Calculations on a neutral Al vacancy (site 5 of 5) in GaAl5N6 [Cm] (36-atom cell) with LDA yield a computed gap between filled and empty levels of 0.096 eV. Calculations on As1 Mg6 Sb3 [#166] with PBEsol yield a volume of 27.3 Å³ per atom. With PBE0@PBE, we obtain for the (0001) surface plane of rh-In<sub>2</sub>O<sub>3</sub> (film thickness 7.4 Å) a computed band gap of 3.60 eV. In the lab, bulk In2O3 (corundum (α), R-3c) shows an optical gap of 3.7 eV. Calculations on La on the Hf site in polar orthorhombic HfO<sub>2</sub> [#29] (1 out of 8) with r2SCAN yield a net spin moment of the cell of 0.999 μB and a largest spin moment on one atom of 0.461 μB. With EAM (force field), we obtain for the (001) surface of Pt [Fm-3m] (15.6 Å film) a surface energy of 1.65 J/m². When Pt (Fm-3m) is measured, the mean surface energy is 2.28 J/m² (polycrystal). Calculations on the (11-20) surface of wurtzite InN [P63mc] (7.1 Å film) with PBEsol yield a surface energy of 1.42 J/m². With r2SCAN, we obtain for the (11-20) surface plane of Ag1 Cu2 [#164] (film thickness 5.4 Å) a mean distance to the nearest neighbour of 2.483 Å, a distance between the film's outermost nuclei of 4.299 Å and a shortest distance between two atoms of 2.402 Å. With PBEsol, we obtain for the (111) surface plane of cubic PdSe<sub>2</sub> (film thickness 7.2 Å) (remark: doubtful: it includes the strain energy of another functional's geometry) a surface energy of 0.74 J/m². With r2SCAN, we obtain for Ga1 In2 Se1 Te2 [#156] a density of states within about 0.2 eV of the Fermi level of 0.355 states/eV per atom. With SevenNet-l3i5 (machine-learned potential), we obtain for neutral interstitial Cd in monteponite (CdO) (O-rich environment, 32 atoms per supercell) a formation energy of 5.70 eV. Calculations on a neutral Sn vacancy defect in Hf1 O4 Sn1 [#113] (48-atom cell, chemical potentials of the pure elements) with MACE-MPA-0 (machine-learned potential) yield a formation energy of 10.42 eV. With optB88-vdW, we obtain for the (010) surface plane of Pd1 S1 Se1 [#29] (film thickness 5.7 Å) a work function of 4.90 eV. With PBE, we obtain for N substituting for O (next to 1 Al) in AlYO3 [P3m1] (16.7% N) a lattice constant a of 3.316 Å, a lattice constant c of 6.891 Å, a mean distance from the doped site to its nearest neighbour of 1.858 Å and a change in volume per atom of 3.448 %. With LDA, we obtain for Nb1 Sn2 [#70] (remark: doubtful: it includes the strain energy of another functional's geometry) a formation energy of -0.15 eV per atom. With PBE, we obtain for Sc3Cu2AuSi3 [Amm2] a volume of 16.3 Å³ per atom. Calculations on the (111) surface plane of Ni (film thickness 7.9 Å) with PBEsol yield a density of states within about 0.2 eV of the Fermi level of 1.716 states/eV per atom, a spin polarisation near the Fermi level of -80.64 % and a largest spin moment on one atom of 0.644 μB. With PBEsol, we obtain for the (001) surface plane of cotunnite-type SrH<sub>2</sub> [#62] (film thickness 7.2 Å) an electron affinity of 1.39 eV. Calculations on C2 Si1 Sn1 [#160] with PET-OMat-S (machine-learned potential) yield a volume of 13.4 Å³ per atom. With r2SCAN, we obtain for a 2D form of I1 In2 Sb1 (remark: doubtful) an electron affinity of 3.77 eV. Calculations on a neutral O vacancy defect (next to 1 Si and 2 Sn) in O4 Si1 Sn1 [#65] (+1% equibiaxial strain parallel to (001) ({001} of the underlying tetragonal lattice), 24-atom simulation cell, pure elements as reservoirs) with PBEsol yield a formation energy of 3.75 eV. With PBE, we obtain for a film, in (110) orientation, of Al1 As1 (roughly 14 angstroms thick) a computed band gap of 0.90 eV. With PBE, we obtain for the (001) surface plane of rock-salt HfN (film thickness 11.3 Å) a density of states within about 0.2 eV of the Fermi level of 0.308 states/eV per atom. Calculations on Li2 Mg1 Pb1 [#194] with PBEsol yield a volume of 22.1 Å³ per atom. Experimentally, Li2 Mg1 Pb1 (Fm-3m) has a volume of 19.49 Å³/atom (diffraction). Calculations on KYAl8 [C2/m] with LDA yield a density of states within about 0.2 eV of the Fermi level of 0.290 states/eV per atom. Calculations on Mo3 Te8 Zr1 [#6] with PBEsol yield a density of states within about 0.4 eV of the Fermi level of 0.530 states/eV per atom. Calculations on Mo1 W5 [#65] with PBE yield a volume of 16.1 Å³ per atom. Calculations on S on the Br site in rock-salt RbBr [#225] (x_S = 12.5%) with PBEsol yield a net spin moment of the cell of 1 μB and a largest spin moment on one atom of 0.432 μB. Calculations on N substituting for O (site 10 of 10) in TaNbV2O10 [Pm] (5% N) with r2SCAN yield a net spin moment of the cell of 1 μB and a largest spin moment on one atom of 0.529 μB. Calculations on a 2D form of Bi1 I3 with PBE yield a lattice constant a of 7.831 Å, a mean distance to the nearest neighbour of 3.120 Å, a height between the outermost atoms of 3.645 Å and a mean distance from Bi to its 6 nearest neighbours of 3.120 Å. Calculations on the (11-20) surface plane of Al2 As1 P1 [#160] (film thickness 3.9 Å) with HSE06 yield a computed band gap of 2.82 eV. Calculations on Ga on the Si site in Si1 Sn1 [#166] (1 out of 14) with PBEsol yield a lattice constant a of 4.165 Å, a lattice constant c of 21.33 Å, a mean distance from the doped site to its 4 nearest neighbours of 2.546 Å and a change in volume per atom of 0.003 %. With HSE06, we obtain for a 2D form of Hf1 S2 an ionization energy of 6.99 eV.